[GW (G0W0@PBEsol)] ordered Sc0.5Al0.5N (P4/mmm), biaxially strained by +1.6% in the (100) plane: calculated lowest direct bandgap = 1.710 eV
[rSCAN] ordered AlSe0.75S0.25 (P3m1), keeping the Ga4Se3S lattice: calculated lowest direct bandgap = 2.379 eV
[HSE] tetragonal barium titanate: calculated lowest direct bandgap = 3.673 eV [lab value: smallest direct gap 3.05 eV (tetragonal, single crystal, 298 K, from k^2 extrapolation, optical absorption edge)]
[GW (G0W0@PBE)] B1 sodium fluoride, +2% (001) biaxial strain, out-of-plane dimension fixed: calculated lowest direct bandgap = 10.62 eV [lab value: unstrained NaF (Fm-3m): band gap 11.0 eV]
[GGA-PBE] Pb3CdS4 (Pmmm), biaxially strained by +1% in the (001) plane: calculated lowest direct bandgap = 0.292 eV
[PBE0@PBE] alpha-germanium selenide (Pnma), -3% strain applied along the [001] axis: calculated lowest direct bandgap = 1.818 eV [lab value: unstrained GeSe (Pnma): smallest direct gap 1.15 eV (single crystal, room-temperature absorption)]
[GGA-PBEsol] Sr2TiSnO6 (I4/m), 4 GPa: calculated lowest direct bandgap = 3.001 eV
[HSE] ScPb2TaO6 (Pmm2), +1% (001) biaxial strain, out-of-plane dimension fixed: calculated lowest direct bandgap = 3.866 eV
[PBE0@PBE] wurtzite magnesium telluride, biaxially strained by -1.2% in the (0001) plane: calculated lowest direct bandgap = 3.984 eV [lab value: unstrained MgTe (β, wurtzite, P63mc): band gap 3.49 eV (direct)]
[PBE+D3] PbZn3Se2Te2 (Cm), biaxially strained by -2.4% in the (010) plane: calculated lowest direct bandgap = 1.348 eV
[HSE] InAlPSb (Pmm2): calculated lowest direct bandgap = 0.802 eV
[HSEsol] hexagonal molybdenum disilicide, +1.6% strain applied along the [1-100] axis: calculated lowest direct bandgap = 1.011 eV